PbGeO$_{3}$ (No. 148) | HSE06+D3 | cell volume per atom 14.7 Å^3/atom; vs observed: PbGeO3 (P2/c): volume 15.95 Å³/atom (diffraction)
Chevrel phase MgMo$_{6}$S$_{8}$ | r2SCAN meta-GGA | E$_{form}$ -0.89 eV/atom
CaAl$_{4}$ (No. 139) | DFT (PBE) | crystallographic density D$_{x}$ 2.31 g/cm3 | energy relative to the most stable decomposition products 11 meV/atom | cohesive energy E$_{c}$ 3.32 eV/atom | D(E$_{F}$) 0.31 per eV per atom; vs observed: CaAl4 (phase not stated): density 2.33 g/cm³ (X-ray density)
Y$_{3}$AsS$_{3}$ (No. 161) | r2SCAN meta-GGA | E$_{form}$ -2.16 eV/atom
SnS doped to 10^18.46 cm⁻³ with sodium and grown at 310 °C with the anion chemical potential a fraction 1 of the way from the anion-poor to the anion-rich limit | Our DFT code (r2SCAN) (remark: an upper limit) | log10 of the compensating charge concentration in cm⁻³ 12
EuCd$_{2}$As$_{2}$ (No. 164) | r2SCAN+rVV10 | cell volume per atom 24.6 Å^3/atom
HfBrCl (R3m) | HSE06+D3 | E$_{form}$ -1.54 eV/atom
UPt$_{3}$ (No. 194) | r2SCAN meta-GGA | E$_{form}$ -0.88 eV/atom
Pa$_{3}$Sb(110) (No. 221) | DFT (PBE) | E$_{vac}$ − E$_{F}$ 3.34 eV
CaIr$_{2}$Al$_{2}$ (No. 129) | DFT (PBE) | cell volume per atom 18.4 Å^3/atom
La$_{2}$ThO$_{5}$ (No. 166) | r2SCAN meta-GGA | E$_{form}$ -3.87 eV/atom
Li$_{2}$CdCl$_{4}$(010) (No. 55) | r2SCAN+rVV10 | surface formation energy 0.29 J/m2
Pd$_{2}$Pt$_{2}$Se (No. 63) | r2SCAN meta-GGA | E$_{form}$ -0.12 eV/atom
PtNbS$_{2}$ (No. 187) | DFT (PBE) | net spin moment 0.00 μB per atom
NaBaH$_{3}$ (No. 74) | r2SCAN meta-GGA | crystallographic density D$_{x}$ 3.41 g/cm3 | cohesive energy E$_{c}$ 2.50 eV/atom
Tl$_{3}$ErTeO$_{6}$ (No. 167) | r2SCAN meta-GGA (remark: 4f levels left out) | calculated minimum vertical gap between the valence and conduction bands 2.30 eV
BiTe$_{2}$ (No. 12) | r2SCAN+rVV10 | net spin moment 0.00 μB per atom
H–Si(O)(O)–O–Si–OH dimers at +0.5% strain | VASP (PBE, half hole) | shift in 2p binding energy of the Si atom on the right 1.90 eV
Sc$_{4}$Rh$_{7}$Ge$_{6}$ (No. 229) | r2SCAN meta-GGA | E$_{form}$ -0.98 eV/atom
ZrCuSn2 (P4/nmm) | DFT (PBEsol) | cell volume per atom 19.5 Å^3/atom
Pt(100)|MgO|NiO|MgO at +0.6% strain | VASP (PBE+U) | work function Φ 3.56 eV | E$_{ordering}$ 70.3 meV | ideal work of separation 0.704 J/m2
antimony in silver at −1.5 GPa and 440 °C | DFT (PBEsol) (remark: positive pressure is hydrostatic tension) | binding energy between a solute atom and a vacancy 0.231 eV | exchange barrier 0.525 eV | frequency prefactor 2.10 THz
TlSrLuO$_{4}$ (No. 62) | HSE06 hybrid DFT | calculated minimum vertical gap between the valence and conduction bands 3.06 eV
Li$_{7}$Mg$_{2}$Ga$_{7}$O$_{16}$ (No. 10) | r2SCAN meta-GGA | shallow-donor binding energy in the hydrogenic effective-mass approximation 35.47 meV | donor Bohr radius 13.4 Å | static relative permittivity ε$_{r}$ screening a point charge 14.9
GaAs with 25% AlAs, doped with 10^18.65 cm⁻³ Cd, grown at 400 °C with anion share 0.39 | VASP (PBEsol) (remark: in holes, at the solubility limit) | log10 of the doping limit in cm⁻³ 17.30
Sr in Al4Ga26In6N36 | HSE06 multiphonon capture (equal parabolas, linear coupling) plus radiative capture | base-10 logarithm of the hole capture coefficient -7.01 cm³/s
Pt2CuGa (P4/mmm), (001) surface | r2SCAN meta-GGA | surface formation energy 1.49 J/m2
HfZr$_{2}$(001) (No. 63) | r2SCAN meta-GGA | E$_{vac}$ − E$_{F}$ 4.30 eV
Al Σ5(310) STGB with B segregation | DFT (PBE) | γ$_{GB}$ 0.051 J/m2 | ideal work of separation 1.75 J/m2 | segregation energy of the least strongly bound solute atom -0.658 eV | grain boundary expansion 0.718 Å
Cs3Ni2Ru4As6 (Immm) | r2SCAN+rVV10 | net spin moment 0.00 μB per atom
cation-first AlP/SiGe$_{3}$ heterojunction with As–Zn pairs at −1.2% substrate strain | DFT (PBEsol) | magnitude of the lattice strain in the barrier layer 1.41 %
YZrNi$_{2}$ (No. 59) | r2SCAN meta-GGA | crystallographic density D$_{x}$ 6.76 g/cm3 | energy relative to the most stable decomposition products 28 meV/atom | cohesive energy E$_{c}$ 5.17 eV/atom | D(E$_{F}$) 0.72 per eV per atom